Simulation summary

We ran HSE06 on M'-type GdTaO4 (+2% equibiaxial strain in (001), other strain components zero) and found that its largest spin moment on one atom is 6.942 μB, its energy relative to the unstrained cell is 9.771 meV/atom and its mean in-plane stress, positive in tension is 5.864 GPa.
We ran MS1 on C2 Fe1 N2 S2 [P-1, no. 2] and found that its largest spin moment on one atom is 3.448 μB. Measurements on C2 Fe1 N2 S2 (C2/m) find an ordered moment of 4.95 μB (for Fe, 10 K, neutron powder diffraction).
When calcium cadmium copper oxide (Ca4CdCuO6) [C2/m, no. 12] is calculated with TPSS, the largest spin moment on one atom is 0.502 μB.
When lanthanum chromium molybdenum oxide (La2CrMoO8) [C2, no. 5] (uniaxial [001] strain of +3%, laterally clamped) is calculated with PBEsol, the largest spin moment on one atom is 1.427 μB, the energy relative to the unstrained cell is 5.390 meV/atom and the uniaxial stress, positive in tension is 4.171 GPa.
When barium erbium oxide (Ba2Er2O5) [C2/m, no. 12] (+2.25% equibiaxial strain in (010), other strain components zero) is calculated with r2SCAN, the largest spin moment on one atom is 2.926 μB.
We ran r2SCAN+rVV10 on copper gold fluoride (CuAuF4) [C2/m, no. 12] and found that its largest spin moment on one atom is 0.686 μB.
When copper fluoride (CuF3) [C2/m, no. 12] is calculated with r2SCAN+SOC, the largest spin moment on one atom is 1.125 μB and the largest orbital moment on one atom, in size is 0.068 μB.
When gadolinium silver oxide (GdAgO2) [R-3m, no. 166] is calculated with r2SCAN, the largest spin moment on one atom is 6.915 μB.
When Br1 Co1 I3 Zn1 [P1, no. 1] is calculated with HSE06+D3(BJ), the largest spin moment on one atom is 2.616 μB.
When Cu1 I1 O6 Sr1 [P312, no. 149] (+1.5% strain applied along the [1-100] axis) is calculated with HISS, the largest spin moment on one atom is 1.150 μB, the energy relative to the unstrained cell is 1.588 meV/atom and the uniaxial stress, positive in tension is 2.537 GPa.
We ran HSE06 on copper iron iodide (Cu2FeI4) [I-42m, no. 121] and found that its largest spin moment on one atom is 3.645 μB.
When silver copper fluoride (AgCuF6) [R-3, no. 148] (+2.4% biaxial strain parallel to (11-20)) is calculated with HISS, the largest spin moment on one atom is 1.323 μB, the energy relative to the unstrained cell is 4.839 meV/atom and the mean in-plane stress, positive in tension is 2.461 GPa.
When lithium iron fluoride (LiFeF6) [R-3, no. 148] (under +5.4% shear between [0001] and [11-20]) is calculated with PBEsol, the largest spin moment on one atom is 2.216 μB, the energy relative to the unstrained cell is 1.864 meV/atom and the shear stress is 0.927 GPa.
We ran HISS on zirconium niobium rhenium sulfide (ZrNb2ReS8) [P3m1, no. 156] (+1.6% equibiaxial strain in (0001), other strain components zero) and found that its largest spin moment on one atom is 0.691 μB.
We ran WC+U on NiO [R-3m] and found that its largest spin moment on one atom is 1.729 μB. Measurements on it find an ordered moment of 2 μB (rhombohedral, for Ni, neutron diffraction).
When cobalt tantalum oxide (CoTaO3) [R-3, no. 148] is calculated with r2SCAN+rVV10, the largest spin moment on one atom is 2.016 μB.
We ran HSE06 on potassium lanthanum ruthenium oxide (KLa2RuO6) [C2/m, no. 12] (remark: not the ground state) and found that its largest spin moment on one atom is 1.877 μB.
We ran OFR2 on vacancy-ordered double perovskite Cs2RuBr6 and found that its largest spin moment on one atom is 1.398 μB.
We ran r2SCAN on titanium vanadium molybdenum oxide (TiV2MoO6) [R3, no. 146] (+2.4% biaxial strain parallel to (11-20)) (remark: doubtful) and found that its largest spin moment on one atom is 1.726 μB and its mean in-plane stress, positive in tension is 6.936 GPa.
We ran PBEsol+SOC on Mg3FeO4 [Pm-3m] (remark: not the ground state) and found that its largest spin moment on one atom is 3.329 μB and its largest orbital moment on one atom, in size is 0.231 μB.
When YCrF6 [R-3] is calculated with r2SCAN+rVV10, the largest spin moment on one atom is 2.542 μB.
We ran optB88-vdW on CaMnSn intermetallic [P4/nmm, no. 129] and found that its largest spin moment on one atom is 3.603 μB.
When S8 Si1 V4 [F-43m, no. 216] is calculated with HSE06, the largest spin moment on one atom is 1.120 μB.
When In2 Mn1 S2 Se2 [P1, no. 1] (fixed MnGa2S2Se2 cell) is calculated with PBEsol, the largest spin moment on one atom is 3.970 μB.
We ran rVV10+U on rubidium chromium sulfide (RbCrS2) [R3m, no. 160] (+1% biaxial strain parallel to (10-10)) and found that its largest spin moment on one atom is 3.197 μB.
We ran r2SCAN+SOC on Ru2Co3Ag intermetallic [P4/mmm, no. 123] and found that its largest spin moment on one atom is 1.910 μB and its largest orbital moment on one atom, in size is 0.077 μB.
We ran HSE06 on sodium neodymium selenide (NaNdSe2) [R-3m, no. 166] and found that its largest spin moment on one atom is 2.995 μB.
When Ba4ZnCuO6 [C2/m] is calculated with LMBJ, the largest spin moment on one atom is 0.653 μB.
When manganese platinum fluoride (MnPtF6) [R-3, no. 148] is calculated with HISS, the largest spin moment on one atom is 4.474 μB.
We ran HSE06 on Zn5NiO6 [C2/m] (+1.5% shear strain between [100] and [010]) and found that its largest spin moment on one atom is 1.733 μB, its energy relative to the unstrained cell is 0.575 meV/atom and its shear stress is 1.273 GPa.
We ran HISS on orthorhombic CuGeO3 [Pmma] (remark: not the ground state) and found that its largest spin moment on one atom is 0.800 μB.
We ran r2SCAN on Ti3Rh intermetallic [Fm-3m, no. 225] (remark: not the ground state; doubtful) and found that its largest spin moment on one atom is 1.493 μB.